Computed values

[PBE+D3(BJ)] In7GaTeSe7 in P3m1: lowest ω_opt(Γ) (< 0 if imaginary) = 12.40 cm-1
[DFT (LDA)] HfGe2SiO8 in Cmm2, #35: lowest ω_opt(Γ) (< 0 if imaginary) = 70.26 cm-1
[SevenNet-l3i5 (machine-learned potential)] SrAl2TiO6 in R32, #155: V/N = 10 Å3/atom
[PET-OMat-S (machine-learned potential)] In2PAs in P-4m2, #115: lowest ω_opt(Γ) (< 0 if imaginary) = 59.17 cm-1
[PBE+D3(BJ)] WReSe4 in P21/m, at 2 GPa: V/N = 19 Å3/atom
[DFT-r2SCAN] Lu2FeCoC2 in Pmmm (remark: doubtful: it includes the strain energy of another functional's geometry): ΔEf = -0.4 eV atom⁻¹
[DFT-r2SCAN] L12 MnNi3, +1% biaxial strain in the (111) plane, other dimensions held (remark: doubtful: it includes the strain energy of another functional's geometry): E_strain = -6.835 meV atom⁻¹
[MACE-MPA-0 (machine-learned potential)] PdAu6CuIn2 in P3m1, #156 (remark: without LO-TO splitting): highest-frequency Γ mode without LO–TO splitting = 166 cm-1
[DFT (LDA)] PtInGa in F-43m: V/N = 19 Å3/atom
[PBE+D3(BJ)] Re2Se3Te in P3m1, #156: ΔEf = 0.0 eV atom⁻¹
[PBE+D3(BJ)] zirconium(IV) chloride in P2/c, #13, +2.4% biaxial strain in the (010) plane: lowest ω_opt(Γ) (< 0 if imaginary) = 36.89 cm-1, mean high-frequency relative permittivity = 3.272, long-wavelength refractive index n∞ averaged over polarisation directions = 1.809
[DFT-PBE] TiTaFe6 in P6_3/mmc, #194: magnetization M = 1.3 Bohr magnetons per atom
[DFT-PBEsol] MoNiP2 in P-3m1, #164, +1.6% biaxial strain in the (0001) plane, other dimensions held: DOS near EF (about ±0.2 eV) = 0.286 states/eV per atom, E_strain = 9.095 meV atom⁻¹, half-trace of the in-plane stress tensor (compression negative) = 6.875 GPa
[DFT-PBEsol] BaAg2TiSe4 in I222, -3% biaxial strain in the (010) plane: longest Se bond length in the first coordination shell = 2.509 Å, out-of-plane strain normal to (010) = 4.022 %
[DFT-PBEsol] HfSiC2 in Cm, #8 (remark: doubtful): average electron effective mass = 0.72 m0
[DFT-PBEsol] NiHg in Pm-3m: V/N = 15 Å3/atom [expt.: NiHg (P4/mmm): volume 13.98 Å³/atom (diffraction)]
[CHGNet 0.3.0+D3(BJ) (machine-learned potential)] LaBiAl2O6 in R32, #155, +0.75% biaxial strain in the (0001) plane: V/N = 11 Å3/atom
[PBE+D3(BJ)] zinc blende cadmium sulphide: theoretical bandgap energy = 1.1 eV [expt.: band gap 2.42 eV (sphalerite, 298 K)]
[DFT-r2SCAN] VNbAs2Cl2 in P2/m, #10, +3% biaxial strain in the (010) plane, other dimensions held: magnetization M = 0.0 Bohr magnetons per atom
[DFT-PBEsol] LuNbC2 in R-3m: electronic density of states at the Fermi level N(EF) = 0.167 states/eV per atom, avg. Fermi velocity vF = 5.256 10⁵ m/s
[PBE+D4] In3AlGa2P6 in P31m, #157, +2% biaxial strain in the (0001) plane: directionally averaged hole effective mass (harmonic mean) = 0.222 m0
[B3PW91] cadmium tin arsenide in P-4m2, #115: theoretical bandgap energy = 0.0 eV [expt.: CdSnAs2 (chalcopyrite, I-42d): band gap 0.26 eV]
[LAK] Mg4ZrHfO8 in C2/m, #12: theoretical minimum vertical band gap = 4.772 eV
[DFT-r2SCAN] MgBe4Au3 in R3: DOS near EF (about ±0.2 eV) = 0.179 states/eV per atom
[DFT-PBE] Nb2P5 in Pnma, #62, -0.5% biaxial strain in the (001) plane: unit-cell parameter a = 16.74 Å, cell parameter along the b axis = 3.340 Å, lattice parameter c = 7.954 Å, density ρ = 5.089 g/cm³, ⟨dNN⟩ = 2.406 Å, minimum first-shell coordination distance d_min of Nb = 2.492 Å [expt.: Nb2P5 (orthorhombic high-pressure phase, quenched, Pnma): a = 16.727, b = 3.345, c = 7.909 Å (single crystal, 150 K, Pnma setting, single-crystal X-ray diffraction, on the paper's own axes)]
[DFT-PBE] YLaN2 in P4/mmm, #123 (remark: doubtful): DOS near EF (about ±0.2 eV) = 0.101 states/eV per atom
[DFT-PBE] Co2NiSi6 in I4/mmm, #139: ΔEf = -0.5 eV atom⁻¹
[DFT-PBEsol] TiMoAl6 in Cmmm, #65: V/N = 15 Å3/atom
[DFT-PBEsol] GeBi2Se2Te2 in R-3m: V/N = 27 Å3/atom
[DFT-PBE] HgZnF4 in Cmmm, #65: theoretical minimum vertical band gap = 1.339 eV
[DFT (LDA)] Lu2MnGeTe5 in P3m1, #156 (remark: doubtful: it includes the strain energy of another functional's geometry): ΔEf = -0.6 eV atom⁻¹
[PET-MAD-S 1.6 (machine-learned potential)] Sn2SSe in P2_1/m, #11 (remark: doubtful: it relaxed to a cell whose proportions differ from the given one's by over 8%): V/N = 27 Å3/atom